* beta-GaS (P63/mmc): DFT-LDA average volume per atom 20.7 Å3/atom [lab value: volume = 21.57 Å³/atom (diffraction)]
* VMo2NbO8 (Cmm2): GGA-PBE average volume per atom 11.1 Å3/atom